* Ge7SSe2Te4 (space group Cm, no. 8), neutral v_{Ge} defect (site 4 of 7), 42 atoms/cell: DD-RSH-CAM+SOC calculated widest gap near the Fermi level 0.396 eV, calculated gap between filled and empty levels 0.000 eV
* Ga6N5P (space group R3, no. 146), neutral v_{Ga} defect (site 3 of 4), 24-atom supercell, elemental reference states: HSE (remark: doubtful: it includes the strain energy of another functional's geometry) defect formation energy 4.7 eV
* Ag2Ga2STe3 (space group C2), As substituting for Te (site 1 of 2), 1 in 12: LDA (remark: doubtful: it includes the strain energy of another functional's geometry) substitution energy 0.9 eV
* Ba2In2O5 (space group Ima2): HSE calculated widest gap near the Fermi level 2.288 eV, calculated gap between filled and empty levels 2.288 eV [measured: optical gap = 2.94 eV (at an unstated temperature, by diffuse reflectance spectroscopy, on a polycrystal)]
* SrFeO6I (space group P312, no. 149), S_{I} defect, 1/6 substitution: HISS (remark: not the ground state) net spin moment of the cell 29 μB, largest spin moment on one atom 4.228 μB
* Pt5SnSb (space group P4/mmm, no. 123), neutral v_{Pt} defect (12-fold site), 28-atom supercell, elemental reference states: r²SCAN defect formation energy 0.0 eV
* La8Sb2SeS5 (space group Fmmm, no. 69): N12 (remark: doubtful: it includes the strain energy of another functional's geometry) energy of mixing from La4SbSe3 and La4SbS3 in the Pmmm structure 9.891 meV/atom
* IrO2 (space group P42/mnm), (101) surface, 12.9 Å film: MACE-MPA-0 (machine-learned potential) surface energy 1.7 J/m²
* HfZrBi (space group Pnma): HSE (remark: doubtful: it includes the strain energy of another functional's geometry) energy of formation -0.3 eV per atom
* KAg2PSe4 (space group I-42m), (100) surface, 6.8 Å film: HISS calculated smallest direct gap 2.635 eV
* Ti8Al2C3N3 (space group P3m1, no. 156), Nb_{Ti} defect (site 4 of 8), 12.5% Nb-doped: r²SCAN density of states within about 0.4 eV of the Fermi level 0.355 states/eV per atom
* Be2SnGeP4 (space group I-4), (100) surface, 5.3 Å film: HSE (remark: doubtful: the cells may differ in a second way, such as a distortion that only some of them made, so their differences needn't come from the stated change) calculated smallest direct gap 1.024 eV